At the DFT-r2SCAN level, Co7Ni2 in P-31m shows a formation enthalpy of 0.01 eV per atom.
According to DFT-HSE06, β-silver orthovanadate has a theoretical minimum direct energy gap of 2.36 eV.
At the DFT-r2SCAN level, monoclinic V$_{2}$Al$_{3}$ in C2/m shows a formation enthalpy of -0.29 eV per atom.
At the DFT-r2SCAN level, triclinic YMo$_{2}$Fe$_{5}$Co$_{5}$ in P$\bar{1}$ shows a magnetic moment of 1.53 μB/atom.
According to DFT-PBEsol, rhombohedral Pd$_{3}$Ge$_{4}$ in R$\bar{3}$m (wavelength: 633, thickness: 10) has a b* of 0.0, a chroma of 0.0, a planar-surface α$_{s}$ of 32 %, a visible light transmission (VLT) at 10 nm film thickness of 23 %, a width of the hyperbolic energy window of 0.00 eV and a variation of reflectance R with polarisation at 633 nm of 22 points.
According to DFT-r2SCAN, tetragonal Ba$_{2}$NbO$_{4}$ in I4/mmm has a volume of 16.1 Å³/atom.
According to r2SCAN+rVV10, the (110) surface of orthorhombic AgCd$_{2}$GaS$_{4}$ in Pmn2$_{1}$ has an ionization potential (IP) of 6.06 eV.
According to r2SCAN, with independent particles, trigonal lead diselenide in P$\bar{3}$m1 has an imaginary refractive index k of the film at 365 nm of 1.95 and a real part of the film's complex refractive index at 365 nm of 1.70.
According to r2SCAN+D4, GeS in Cmcm has a lattice thermal conductivity along the most conductive direction at 300 K (BTE, r2SCAN) of 14.70 W/m·K and a relative increase in κ$_{ph}$ at T = 300 K with all elements monoisotopic (r²SCAN including dispersion forces) of 4.2 %.
According to DFT-r2SCAN, Sc4Ge3O12 in P-1 has a r2SCAN-BTE κ$_{l}$ ∥ a at 300 K of 4.29 W/m·K, a lattice thermal conductivity along the b axis at 300 K (BTE, r2SCAN) of 5.06 W/m·K, a lattice thermal conductivity along [001] at 300 K obtained by solving the BTE with r2SCAN force constants of 4.27 W/m·K, a r2SCAN BTE mean free path Λ$_{50}$ at 50% thermal conductivity accumulation at 300 K of 24.4 nm, an isotopically pure average lattice thermal conductivity at 300 K (r2SCAN, BTE) of 4.59 W/m·K and a proportion of heat-carrying phonon scattering due to four-phonon interactions in an r2SCAN BTE calculation at 300 K of 6.6 %.
At the r2SCAN+rVV10 level, tetragonal CaHfPt in P4/nmm shows a volumetric mass density of 9.22 g/cm³, a formation energy with respect to competing phases of 28 meV per atom, an atomization energy per atom of 5.80 eV per atom and a N(E$_{F}$) of 0.77 per eV per atom.
In the lab, CaLu2O4 (Pnma) shows a volume of 13.29 Å³/atom (diffraction). At the DFT-r2SCAN level, orthorhombic CaLu$_{2}$O$_{4}$ in Pnma shows a volume of 13.2 Å³/atom.
According to the Boltzmann equation for a metal (on r2SCAN's electron-phonon coupling, with PBEsol's spin-orbit correction), orthorhombic Cs$_{3}$Au$_{7}$ in Cmmm has a conduction-electron mean free path at 300 K calculated with r2SCAN plus any correction for spin-orbit interaction of 7.0 nm, a ρ$_{ph}$(300 K) from r2SCAN with any SOC correction of 78.07 uOhm cm, a ρ(300 K) for 8 nm × 8 nm wire (r2SCAN, SOC-corrected where applicable) of 60.5 uOhm cm, a Drude relaxation time at 300 K (r2SCAN, with any spin-orbit correction) of 8.8 fs, a ratio of the resistivity along the least conductive direction to that along the most conductive of 4.00 and a ρ$_{ph}$(300 K) along the most conductive axis of 41.03 uOhm cm.
At the DFT-PBEsol level, Ag2Au3Zn3 in P4mm shows a bulk modulus B$_{0}$ of 136 GPa.
At the r2SCAN's bands with HSE06's correction to the gap (with spin-orbit coupling) level, orthorhombic Sr$_{3}$In$_{2}$P$_{4}$ in Pnnm (temperature: 600, carriers: holes, doping: 19) shows a theoretical fundamental gap including spin–orbit effects of 1.32 eV.
At the DFT-r2SCAN level, CaLaZn10 in Pmmm shows a volumetric mass density of 6.60 g/cm³, a formation energy with respect to competing phases of 1 meV per atom, an atomization energy per atom of 2.04 eV per atom and a N(E$_{F}$) of 0.33 per eV per atom.
At the perturbation theory (r2SCAN+U) level, rhombohedral ZrGeO$_{3}$ in R$\bar{3}$ shows an ε$_{∞}$ (AMSET input) of 4.6.
At the r2SCANh, of the electrons alone, at long wavelengths level, triclinic BGGS in P1 shows an optical birefringence of 0.063 and an optical refractive index of 2.254.
At the r2SCAN+rVV10 level, PtSeS in P3m1 shows a formation enthalpy of -0.43 eV per atom.
According to r2SCAN+D4, monoclinic tetrafluorobenzene in P2$_{1}$/c has a magnetic moment of 0.00 μB/atom.
At the r2SCAN+rVV10 level, the (011) surface of orthorhombic K$_{2}$CuTaSe$_{4}$ in Fddd shows a γ$_{surf}$ of 0.23 J/m2.
According to DFT-r2SCAN, Sc2GaAs in Cmcm has a formation enthalpy of -1.13 eV per atom.
At the a device simulation on DFT inputs level, monoclinic Tl$_{2}$Sn$_{2}$S$_{5}$ in C2/c (wavelength: 355, thickness: 2000, diameter: 80, bias: 5, gap: HSE06, bands: semilocal, electron mobility: 20, hole mobility: 1.5, permittivity: 10, shift: 1.25) (remark: with an input set by hand) shows an electron mobility in the photodiode of 20.0 cm2/V·s and a hole drift mobility in the photodiode of 1.5 cm2/V·s.
According to the Bethe-Salpeter equation for an X-ray absorption spectrum (on r2SCAN's bands), orthorhombic ordered Sn$_{0.5}$Ge$_{0.5}$O$_{2}$ in Cmmm (remark: at one of O's 2 sites) has a σ$_{abs}$ at the first O K-edge XAS peak (BSE) of 1.93 Mb.
According to r2SCAN with independent particles and HSE06's gap, where absorption reaches 1 per μm, monoclinic K$_{2}$GeTe$_{4}$ in P2$_{1}$/c (gap: HSE06, wavelength: 589, thickness: 500) (remark: by direct transitions alone, 0.11 eV above the indirect gap) has a photon energy at α = 1 × 10⁴ cm⁻¹ of 2.03 eV.
At the DFT-r2SCAN level, orthorhombic scandium monogermanide in Cmcm shows a lowest principal value of ρ$_{e}$-ph at 300 K from r2SCAN with any correction for spin-orbit interaction of 10.93 uOhm cm.
At the DFT-HSE06 level, tetragonal lanthanum oxytelluride in I4/mmm shows a magnetic moment of 0.00 μB/atom.
According to Boltzmann equation in the hybrid HSE06, orthorhombic calcium scandate in Pnma has an off-diagonal share of the lattice thermal conductivity at 300 K in an HSE06 BTE calculation of 10.29 %, a lattice thermal conductivity anisotropy ratio κ$_{max}$/κ$_{min}$ at 300 K (BTE, HSE06) of 2.39, a HSE06-BTE phonon thermal conductivity at 300 K, minimised over all directions of 4.64 W/m·K, a mean relative phonon linewidth at 300 K (BTE, HSE06) of 1.92 % and a directionally averaged HSE06 κ$_{L}$ at 300 K of 6.8 W/m·K.
According to DFT-HSE06, tetragonal KBa$_{2}$LaF$_{8}$ in I4/mmm has a theoretical minimum direct energy gap of 8.88 eV.
At the phonons at Γ and the response to a field (r2SCAN+rVV10) level, tetragonal Ga$_{4}$GeSb$_{2}$Te in I$\bar{4}$2m (temperature: 600, bands: hse06, carriers: holes, doping: 19) shows an ε$_{static}$ as supplied to AMSET of 16.4 and an effective polar optical phonon energy ħω_po of 24 meV.
At the optB86b-vdW level, CdAs2 in P63/mmc shows a volume of 22.4 Å³/atom.
At the BSE on r2SCAN level, monoclinic Nd$_{2}$HgO$_{4}$ in C2/m shows a X-ray linear dichroism (XLD) at the oxygen K edge of 1.07 Mb and a BSE core-exciton binding energy of the first O K-edge peak of -1.1 eV.